| compound | symmetry | measured | method | remark | spin moment of Cr [μB] |
|---|---|---|---|---|---|
| chromium monoboride | Cmcm | - | r2SCAN | - | 0.60 |
| Cr₃B₄ | Immm | - | BLYP | - | 0.00 |
| rhombohedral chromium(III) bromide | - | ordered moment = 2.74 μB (rhombohedral layered, for Cr, 6 K, neutron powder diffraction) | r2SCAN | - | 2.86 |
| chromium trifluoride | R3̄c | ordered moment = 3 μB (rhombohedral VF3 type, for Cr, neutron diffraction) | vdW-DF3-opt2 | - | 2.31 |
| AlB2-type chromium diboride | - | ordered moment = 0.5 μB (hexagonal C32 (AlB2-type), single crystal, for Cr, neutron scattering) | RPBE | - | 1.37 |
| spinel ZnCr2S4 | Fd-3m | - | r2SCAN+D3 | D3 may have made this false | 2.76 |
| spinel ZnCr₂Se₄ | - | ordered moment = 3.04 μB (for Cr, 1.5 K, powder neutron diffraction) | OFR2 | - | 2.77 |
| CrF2 | P21/c | ordered moment = 3.6 μB (for Cr, give or take 0.2, at 1.9 K, by neutron diffraction, on a powder) | LDA | - | 2.89 |
| monoclinic chromium trichloride | - | CrCl3 (hexagonal): ordered moment = 2.7 μB (for Cr, neutron diffraction) | optB86b-vdW | - | 2.66 |
| delafossite PdCrO₂ | - | ordered moment = 2.2 μB (for Cr, at 2 K, by neutron diffraction, on a single crystal) | r2SCANh | - | 2.39 |
| chromium monosulfide | C2/c | ordered moment = 3.4 μB (for Cr, 77 K) | HSEsol | - | 3.36 |
| zincochromite (zinc chromite) | - | - | optB86b-vdW | - | 2.33 |
| rutile-type chromium(IV) oxide | - | - | HSE06+D3 | - | 1.79 |
| 1T-chromium ditelluride | - | - | BEEF-vdW | - | 2.86 |
| Ca₃Cr₂Si₃O₁₂ | Ia3̄d | - | r2SCAN+rVV10 | - | 2.43 |
| cadmium thiochromite thiospinel | - | ordered moment = 3 μB (normal cubic spinel, single crystal, for Cr, 2 K, SQUID magnetometry) | PBEsol | - | 2.66 |